Calculated properties

crystal & space group & method & remark & formation energy from the elements [eV per atom] & experiment \\
\hline
1T-MnTe₂ & - & rev-vdW-DF2 & - & -0.19 & MnTe2 (Pa-3): formation enthalpy = -124.7 kJ/mol, or -0.4308 eV/atom (powder, 298 K, EMF with liquid electrolyte) \\
orthorhombic Re-Fe-Pt-Ni compound ReFePtNi & Pmmm & DFT (PBE) & not the ground state & 0.06 & - \\
cubic Fe-Ga compound FeGa₄ & Im3̄m & rVV10 & doubtful: it includes the strain energy of another functional's geometry & -0.09 & - \\
hexagonal Ga₂AlAs₃ (gallium aluminum arsenide) & P6₃mc & PET-MAD-S 1.6 (machine-learned potential) & - & -0.49 & - \\
rhombohedral ScCdInO₄ (scandium cadmium indium oxide) & R3m & DFT (PBE) & - & -2.05 & - \\
orthorhombic ordered Mg₀.₅Zn₀.₅GeO₃ & Pmc2₁ & revPBE & doubtful: it includes the strain energy of another functional's geometry & -1.56 & - \\
hexagonal ordered Ba₀.₅Sr₀.₅ZrS₃ & P6̄m2 & vdW-DF & doubtful: it includes the strain energy of another functional's geometry & -2.02 & - \\
orthorhombic β-LiAlO₂ & - & SevenNet-0 (machine-learned potential) & - & -2.77 & LiAlO2 (P41212): formation enthalpy = -1190 kJ/mol (298 K, Kubaschewski's thermochemical tables) \\